{"formula": "L12 Fe3Ga", "sg": "Pm-3m", "case": "+2% uniaxial strain along [110]", "xc": "optB88-vdW+SOC", "D(E) averaged from about 0.2 eV below to about 0.2 eV above EF [states/eV per atom]": 0.547, "maximum local spin moment [Bohr magnetons]": 2.358, "highest atom-resolved orbital moment mL in absolute value [Bohr magnetons]": 0.062, "measured": "unstrained Fe3Ga (Fm-3m): ordered moment 2.5 μB (for Fe)"}
{"formula": "MgHg2F6", "sg": "P-31m", "xc": "hybrid DFT (HSE06)", "calculated lowest direct band-gap energy E_dir [eV]": 4.032}